DFT results

compound & symmetry & system & measured & theory & result \\
\hline
Rb₂NaGaBi₂ & Ibam & - & - & r2SCAN+rVV10 & K_0 18 GPa \\
Sr2VH6 & P-3m1 & - & - & GGA-PBE & ρ 3.62 g/cm3; cohesion energy 2.85 eV per atom \\
CsICl₂ & R3̄m & - & formation enthalpy -511 kJ/mol (powder, reaction calorimetry with aqueous silver nitrate) & r²SCAN & formation energy from the elements -1.3 eV per atom \\
CePtIn & Pnma & - & - & GGA-PBE & site magnetic moment (max.) 0.70 μB; magnetic polarization J 0.14 T; absolute value of the spin polarization at E_F 71 %; energy gain of the FM state over the most stable alternative spin configuration 6 meV per magnetic atom \\
BaGa₂Te₄ & I4̄ & - & - & HSE & calculated energy band gap 2.3 eV \\
NaAuO₂ & Cmcm & - & - & r²SCAN & atomic volume 15 A^3/atom \\
Cs₂Zn₃TeS₃ & C2 & - & - & HSEsol & calculated energy band gap 3.4 eV \\
Mn₃Fe₃Si₂P & P6̄2m & transition: Curie & - & PBE linear response & linear-response Curie–Weiss temperature Θ_CW 1234 K; width of the magnon spectrum calculated by linear response 734 meV \\
K₃Cr₄F₁₂ & R3̄ & - & - & HSE06+D3 & calculated direct gap E_g^dir 3.24 eV; ρ 3.38 g/cm3 \\
LaI₃ & Cmcm & - & band gap 3.3 eV & HSE & calculated energy band gap 2.9 eV \\
PbLuO₂F & Pnma & compare: mixture & - & GGA-PBEsol & volume calculated with the PBEsol functional 15.74 A^3/atom; PBEsol formation enthalpy ΔH_f at 0 K -2.724 eV per atom \\
KRu₂As₂ & I4/mmm & - & - & r²SCAN & atomic volume 22 A^3/atom \\
Sr₃Zr₂O₇ & Cmc2₁ & - & - & r²SCAN & ρ 5.21 g/cm3; energy relative to competing phases 7 meV per atom; cohesion energy 6.54 eV per atom \\
YAB (YAl₃(BO₃)₄) & R32 & - & volume 9.02 Å³/atom (diffraction) & r²SCAN & atomic volume 9 A^3/atom \\
SrAlSbTe4 & P2/c & - & - & r²SCAN & atomic volume 36 A^3/atom \\
CrVS₄ & C2/m & - & - & r²SCAN & atomic volume 22 A^3/atom \\